| crystal | space group | case | method | remark | result | lab value |
|---|---|---|---|---|---|---|
| NaLiMgTe2 | P3m1 | - | PET-OMat-S (machine-learned potential) | - | energy of formation -0.97 eV/atom | - |
| SnVS3Se | No. 156 | - | HSEsol | - | net moment 0.18 μB/atom | - |
| Sn3S2Se4 | No. 156 | - | rVV10 | without LO-TO splitting | top optical phonon 290 cm-1 | - |
| PNO | No. 145 | - | LAK | doubtful: it includes the strain energy of another functional's geometry | energy of formation -1.34 eV/atom | PNO (alloy, I-42d): formation enthalpy -371.7 kJ/mol (298 K, high-temperature solution calorimetry in sodium molybdate melt) |
| Sr2PtCu | No. 160 | - | DFT-r2SCAN | - | lowest optical phonon at the zone centre (negative if imaginary) 77.69 cm⁻¹ | - |
| scheelite ScVO4 | - | - | DFT-r2SCAN | without LO-TO splitting | top optical phonon 838 cm-1 | highest zone-centre phonon 826.1 cm⁻¹ (powder, Raman) |
| La2HfZn3In6 | No. 12 | - | DFT-PBEsol | - | volume 22.5 Å³/atom | - |
| In7PAs6 | No. 160 | - | DFT-HSE06 | - | theoretical band gap 0.47 eV | - |
| NbS2IBr | No. 2 | - | DD-PBE0+SOC | - | theoretical smallest direct gap 2.497 eV | - |
| LuCu4In | F-43m | +1.2% biaxial strain in the (001) plane | DFT-r2SCAN | - | lowest optical phonon at the zone centre (negative if imaginary) 110.8 cm⁻¹ | - |
| CuAlSTe | No. 9 | +3% biaxial strain in the (001) plane | PET-OMAD-S+D3(BJ) (machine-learned potential) | - | volume 21.7 Å³/atom | - |
| Ge3O4 | No. 14 | -0.75% uniaxial strain along [001] | rVV10 | - | lowest optical phonon at the zone centre (negative if imaginary) 95.95 cm⁻¹ | - |